We ran LDA on Ag3Ni2 [I4/mmm] and found that its computed energy band gap is 0.0 eV. When GaTa2C [R-3m] is calculated with HSE06 (remark: without LO-TO splitting), the highest optical phonon frequency at Γ is 708 cm^-1. We ran PET-OMat-S (machine-learned potential) on CdPd7 [Fm-3m] ((110) in-plane biaxial strain of +1.2%) and found that its volume is 16 Å3/atom. We ran SCAN0 on GaCuKF6 [C2] and found that its reflectance (589 nm) is 1.951 %, its RI at 589 nm is 1.325, its 589 nm extinction coefficient is 0.000, its RI at 193 nm is 1.380 and its 193 nm extinction coefficient is 0.001. We ran PET-MAD-S 1.6 (machine-learned potential) on Au7Cu [Cmmm] (remark: doubtful: it relaxed to a cell whose proportions differ from the given one's by over 8%) and found that its G_H is 19.40 GPa, its Hill-averaged Young's modulus is 55.23 GPa, its ν_VRH is 0.424, its longitudinal wave speed c_L in a polycrystal is 2.889 km s⁻¹, its polycrystalline shear wave velocity is 1.052 km s⁻¹ and its Debye temperature Θ_D from the average sound velocity is 138.1 K. When InSbSe3 [P3m1] is calculated with TASK, the electron band mass is 0.33 m_e. When MgMn3Hg2Te6 [C2] is calculated with PBEsol, the net magnetization is 1.2 μB per atom. When CuRu2Ti3 [I4/mmm] (I4/mmm-type order, 67% pairs of dissimilar atoms) is calculated with rSCAN, the computed energy band gap is 0.0 eV. When Ir8Fe [I4/mmm] is calculated with PBEsol+DMFT, the largest long-lived d-shell local moment in the paramagnetic state is 1.012 Bohr magnetons, the instantaneous d-shell moment (maximum over sites) is 2.123 Bohr magnetons and the quasi-particle mass in units of the bare band mass is 1.318. When C3H20N4S10 [Fmm2] (under an applied pressure of 1.5 GPa) is calculated with r2SCAN+D3(BJ), the volume is 12 Å3/atom. When Pb3SeTe2 [P-3m1] is calculated with MACE-MPA-0 (machine-learned potential), the volume is 34 Å3/atom. We ran MACE-MPA-0 (machine-learned potential) on RuLuBa2O6 [Fm-3m] (R-3 symmetry prior to optimization) (remark: not the ground state) and found that its E_f is -2.6 eV/atom. When SnCoIrSc [F-43m] is calculated with PET-OMat-S (machine-learned potential), the longitudinal wave speed c_L in a polycrystal is 4.746 km s⁻¹, the polycrystalline shear wave velocity is 2.482 km s⁻¹ and the Debye temperature Θ_D from the average sound velocity is 326.4 K. When BiTe2Br4 [P-1] is calculated with rev-vdW-DF2, the volume is 36 Å3/atom. When Cd3Ni [Pm-3m] is calculated with PET-OMat-S (machine-learned potential), the volume is 18 Å3/atom. We ran PET-OMat-S (machine-learned potential) on In2Sc6N [Fm-3m] ((111) in-plane biaxial strain of +3%) and found that its volume is 21 Å3/atom. When WCl6 [R-3] (under an applied pressure of 6 GPa) is calculated with r2SCAN+D3(BJ), the volume is 21 Å3/atom. Experimentally, WCl6 (R-3) at ambient pressure has a volume of 25.50 Å³/atom (diffraction). We ran r2SCAN+rVV10 on C10H6B2F4N4 [C2/m] and found that its electron band mass is 3.45 m_e. We ran MACE-MPA-0 (machine-learned potential) on NiNb [Pm-3m] and found that its E_f is 0.0 eV/atom. In the lab, Nb6.5Ni6.5 (alloy, R-3m) shows a formation enthalpy of -293.8 kJ/mol (calorimetry). When ScMg2As2 [P-3m1] is calculated with SG4, the near-Fermi-level density of states (DOS, window half-width ≈ 0.2 eV) is 0.434 states/eV per atom. When L21 Co2FeGe is calculated with PBEsol+SOC, the net magnetization is 1.4 μB per atom. Measurements on it find a saturation moment per atom of 1.39 μB (at 4.2 or 5 K). When SrGe4Se4S [Immm] is calculated with HSE06, the volume is 24 Å3/atom. When GaIr2Ti [I4/mmm] is calculated with HSE06, the E_f is -1.0 eV/atom. When Bi5InMg2 [I4/mmm] is calculated with PBEsol, the computed energy band gap is 0.0 eV.